Calculated properties

compound & symmetry & case & functional & remark & result & experiment \\
\hline
tetragonal TiMoIrO$_{9}$ & P4mm & - & r2SCAN+rVV10 & - & electronic DOS in a window of about ±0.4 eV centered on the Fermi energy 0.280 states/eV per atom; DOS spin polarization near E$_{F}$ 52.25 %; largest on-site spin moment 0.565 μ_B & - \\
cinnabar-type HgSe & P3221 & +1.2% shear strain between [11-20] and [1-100] & TASK & - & lowest photon energy hν with α ≥ 10 μm⁻¹ 2.668 eV; reflectivity at 589 nm 28.92 %; real part of the complex refractive index at 589 nm 3.324; extinction coefficient k at 589 nm 0.097; real part of the complex refractive index at 193 nm 1.062; extinction coefficient k at 193 nm 1.375 & unstrained HgSe (F-43m): refractive index 3.46 (at 589 nm) \\
trigonal ordered Cd$_{0.375}$Zn$_{0.625}$S$_{0.75}$Te$_{0.25}$ & P3m1 & - & r2SCAN+rVV10+SOC & - & atomic volume 24 Å³ per atom & - \\
orthorhombic ordered Ta$_{0.5}$Nb$_{0.5}$Mo & Pmmm & -3% biaxial strain parallel to (010) & rSCAN & - & electronic DOS in a window of about ±0.2 eV centered on the Fermi energy 0.648 states/eV per atom; Fermi velocity averaged over the Fermi surface 7.112 10⁵ m/s & - \\
Ge3SiC4 & P-6m2 & - & CAM-B3LYP & - & calculated bandgap energy 4.8 eV & - \\
orthorhombic Ca$_{3}$GeO & Imma & [100] axis strained uniaxially by +1% & hybrid DFT (HSE06) & - & calculated minimum vertical band gap 0.583 eV; E(ε) − E(0) 0.808 meV per atom; σ$_{uniaxial}$ (tensile > 0) 1.223 GPa & unstrained Ca3GeO (Imma): band gap 0.8 eV (powder, diffuse reflectance) \\
3R-molybdenum(IV) selenide & - & - & PET-OMat-S+D3(BJ) (machine-learned potential) & - & atomic volume 20 Å³ per atom & - \\
monoclinic CaGe$_{4}$O$_{9}$ & C2 & +1% biaxial strain parallel to (010) & DFT (r2SCAN) & - & E(ε) − E(0) 1.546 meV per atom; average in-plane normal stress (+ tensile, − compressive) 2.329 GPa & - \\
W3Mo2Ru3 & Pm & at 20 GPa & DFT (r2SCAN) & - & electronic DOS in a window of about ±0.2 eV centered on the Fermi energy 0.893 states/eV per atom & - \\
hexagonal ordered InTe$_{0.5}$Se$_{0.5}$ & P6$_{3}$mc & - & mTASK & - & electron effective mass m* 0.18 m₀ & - \\
tetragonal TaCo$_{2}$ & I4/mmm & - & DFT (r2SCAN) & doubtful: the cell is unstable against strain in DFT & bulk modulus K 210 GPa & - \\
tetragonal Cs$_{4}$KCuO$_{2}$S & P4/mmm & - & SCAN+rVV10 & - & calculated minimum vertical band gap 1.134 eV & - \\
TaNbN2 & Imm2 & +1.6% biaxial strain in the (001) plane & PET-MAD-S 1.6 (machine-learned potential) & - & atomic volume 11 Å³ per atom & - \\
tetragonal LiHg$_{2}$GaSe$_{4}$ & I$\bar{4}$ & - & DFT-PBEsol & - & Debye temperature derived from elastic moduli 175.2 K & - \\
monoclinic HfTaSi$_{4}$C$_{6}$ & Cm & - & MACE-MPA-0 (machine-learned potential) & - & atomic volume 12 Å³ per atom & - \\
orthorhombic TaMnNi$_{5}$Rh & Pmmm & [010] axis strained uniaxially by -1.6% & DFT (r2SCAN) & - & atomic volume 12 Å³ per atom & - \\
trigonal PbZn$_{5}$Te$_{6}$ & P3m1 & - & SevenNet-0 (machine-learned potential) & - & formation enthalpy -0.5 eV/atom & - \\
monoclinic C$_{2}$H$_{7}$ClN$_{4}$O$_{5}$ & P2$_{1}$/c & pressurized to 6 GPa & r2SCAN+D3(BJ) & - & unit-cell parameter a 7.731 Å; unit cell dimension b 8.687 Å; lattice constant c 9.157 Å; mass per unit volume 2.275 g cm⁻³; average distance from each atom to its closest neighbor 1.164 Å; shortest bond length from H to its first coordination sphere 1.006 Å & - \\
monoclinic ordered In$_{0.6}$Al$_{0.4}$P$_{0.2}$Sb$_{0.8}$ & C2 & - & sX-LDA & - & calculated minimum vertical band gap 0.664 eV; optical transition energy (median) 3.306 eV & - \\
orthorhombic Mg$_{2}$AgH$_{5}$ & Cmcm & - & r2SCAN+D3(BJ) & - & atomic volume 11 Å³ per atom & - \\
cubic lanthanum aluminium oxide & - & +2% biaxial strain parallel to (001) & DFT (LDA) & - & E(ε) − E(0) 10.09 meV per atom; average in-plane normal stress (+ tensile, − compressive) 7.822 GPa & - \\
rhombohedral AuAgCu$_{2}$In & R3m & - & DFT (r2SCAN) & - & unit-cell parameter a 2.980 Å; lattice constant c 32.15 Å; mass per unit volume 11.02 g cm⁻³; average distance from each atom to its closest neighbor 2.677 Å & - \\
tetragonal MnAu$_{9}$Cu$_{2}$ & P4/mmm & - & PBEsol+SOC & - & calculated bandgap energy 0.0 eV & - \\
monoclinic HfNi$_{3}$Si$_{4}$ & Pm & -3% biaxial strain parallel to (010) & DFT (r2SCAN) & - & first-shell Ni bond distance (max.) 2.486 Å; strain perpendicular to the (010) plane 3.393 % & - \\